r2SCAN+D3(BJ) predicts that Cu4InMg [#216] has an electronic density of states near the Fermi level (within about 0.2 eV) of 0.438 states/eV per atom.
PET-OMat-S (machine-learned potential) gives Ba2O6TiW [#225] a polycrystalline shear modulus in the Voigt-Reuss-Hill approximation of 56.44 GPa, a modulus of elasticity (Hill average) of 151.2 GPa, a νH of 0.340, a vL (polycrystal) of 5.652 km/s, a polycrystalline transverse sound velocity of 2.783 km/s and a Debye temperature derived from elastic moduli of 388.6 K.
MACE-MPA-0 (machine-learned potential) predicts that O6SnSrTi2 [#146] (remark: doubtful: it relaxed to a cell whose proportions differ from the given one's by over 8%) has an elastic stiffness c44 of 9.71 GPa, a νH of 0.326, a vL (polycrystal) of 4.532 km/s, a polycrystalline transverse sound velocity of 2.302 km/s and a Debye temperature derived from elastic moduli of 307.1 K.
LDA gives CCsFO3Sr [#187] a calculated bandgap energy of 4.18 eV.
HSE06+D3 predicts that Bi7PS12 [#6] has a calculated bandgap energy of 1.36 eV.
LDA (VWN) predicts that Cr4BC [I422] has an electronic density of states near the Fermi level (within about 0.2 eV) of 0.865 states/eV per atom.
r2SCAN+D3(BJ) gives niobium disulphide [#166] ((0001) biaxial strain, ε∥ = +2.4%, ε⊥ = 0) an electronic density of states near the Fermi level (within about 0.2 eV) of 0.684 states/eV per atom, a mean carrier speed at the Fermi energy of 4.141 10⁵ m/s, a strain energy of 13.61 meV per atom and a ⟨σ∥⟩ (tension positive) of 4.308 GPa.
SevenNet-0 (machine-learned potential) predicts that Co3CuIn2 [#156] has a lowest optical phonon frequency at Γ (imaginary shown as negative) of 48.40 cm⁻¹.
r²SCAN gives eta-AuSn4 [#68] a length of lattice vector a of 6.492 Å, a lattice constant b of 12.04 Å, a lattice parameter c of 6.536 Å, a calculated density of 8.737 g cm⁻³, a mean distance to the closest neighbouring atom of 2.892 Å and a shortest Au–neighbor distance in the first coordination shell of 2.892 Å. Experimentally, AuSn4 (Ccce) has a = 6.516 Å (298 K, Bond X-ray diffractometry, on the paper's own axes). Experimentally, AuSn4 (η, PtSn4 type, Aea2) has a density of 9.2 g/cm³.
HSE06 gives silver tetrathioarsenate [#31] ((100) biaxial strain, ε∥ = +2%, ε⊥ = 0) a calculated bandgap energy of 1.63 eV.
rev-vdW-DF2 gives ethanedinitrile [#61] a volume per atom of 16.3 Å^3/atom.
PBEsol predicts that MnNd2ReSn2 [#115] (under an applied pressure of 3 GPa) (remark: doubtful) has a magnetic moment per atom of 0.70 μB per atom.
SCAN+rVV10 predicts that BiZnPTe [R-3m] (remark: doubtful: it includes the strain energy of another functional's geometry) has an E_form of -0.07 eV atom⁻¹.
HSE06 gives HgMg4Se2Te3 [#160] a calculated direct gap Eg,dir of 1.555 eV and a hole effective mass (harmonic mean over directions) of 0.303 m_0.
HSE06 predicts that K3In2Br5 [I4/mmm] has a calculated direct gap Eg,dir of 2.436 eV.
vdW-DF2 gives CoFe5Rh2 [#131] a magnetic moment per atom of 2.16 μB per atom.
PBEsol predicts that Au2CaS4Si [#23] (remark: doubtful: it relaxed to a cell whose proportions differ from the given one's by over 8%) has an average electron effective mass of 0.27 m_0.
r²SCAN predicts that In2Ga2PAs3 [F-43m] has a νH of 0.262, a calculated Vickers hardness (empirical relation) of 5.675 GPa, a vL (polycrystal) of 4.733 km/s, a polycrystalline transverse sound velocity of 2.688 km/s and a Debye temperature derived from elastic moduli of 304.5 K.
PET-OMat-S (machine-learned potential) predicts that RbGeTe2 [I4/mcm] has an E_form of -0.48 eV atom⁻¹.
HSE06 predicts that barium metagermanate [#166] (in the BaSiO3 lattice) has a calculated direct gap Eg,dir of 5.002 eV, a polycrystalline shear modulus in the Voigt-Reuss-Hill approximation of 100.2 GPa, a modulus of elasticity (Hill average) of 257.6 GPa, an elastic stiffness c11 of 326.6 GPa, an elastic stiffness c12 of 125.1 GPa and an elastic stiffness c13 of 113.7 GPa.
PBEsol predicts that silicon dioxide [#14] (-0.75% isotropic strain within the (100) plane) has an orientationally averaged electronic relative permittivity εr,∞ of 2.140 and a polarization-averaged long-wavelength refractive index of 1.463. In the lab, unstrained SiO2 (amorphous) shows a refractive index of 1.46 (infrared). In the lab, unstrained SiO2 (α-quartz, P3121) shows an electronic permittivity of 2.4.
rSCAN predicts that BBe2F2KO3 [#155] (geometry optimized from trigonal R32) (remark: doubtful: it includes the strain energy of another functional's geometry) has an E_form of -3.09 eV atom⁻¹.
PBEsol gives TiCo4Ge3 [I4/mmm] (+2.4% biaxial strain in the (001) plane) a lattice strain Δd/d0 of the (001) planes of -2.759 %.
r²SCAN predicts that C3Si2V [#8] has an electronic density of states near the Fermi level (within about 0.4 eV) of 0.297 states/eV per atom, a DOS spin polarization near EF of 83.97 %, a max. atomic spin moment ms of 1.058 μ_B and an energy relative to the Cmc21 ordering with 44% unlike pairs of 13.80 meV per atom.
PBEsol predicts that AlIn2O6Ru [#148] has an E_form of -1.70 eV atom⁻¹.
PBEsol gives In3S6Sc [#148] ((10-10) biaxial strain, ε∥ = +1%, ε⊥ = 0) (remark: doubtful) a hole effective mass (harmonic mean over directions) of 0.878 m_0.
PBEsol predicts that Zr2AuGa3 [R-3m] has an electronic density of states near the Fermi level (within about 0.2 eV) of 0.510 states/eV per atom.
SOGGA11 gives lead tetroxide [#55] (-0.5% strain applied along the [100] axis) a hole effective mass (harmonic mean over directions) of 0.720 m_0.
r2SCAN+D3(BJ) predicts that C5H5ClIN [P21/m] (-1.5% uniaxial strain along [001]) has a hole effective mass (harmonic mean over directions) of 3.364 m_0.
r²SCAN predicts that ClHSSn [#160] (remark: doubtful: it includes the strain energy of another functional's geometry) has an E_form of 0.00 eV atom⁻¹.
SevenNet-0+D3(BJ) (machine-learned potential) predicts that FLaO3Sr2 [#129] has a lowest optical phonon frequency at Γ (imaginary shown as negative) of -160.1 cm⁻¹.
HSE06+BSE gives C4H10N4O2 [P-1] (at 4 GPa) an Eb^exc of the direct-exciton ground state of 1.527 eV, an energy of the first bright exciton of 5.499 eV and a n at 589 nm including e–h interaction of 1.770.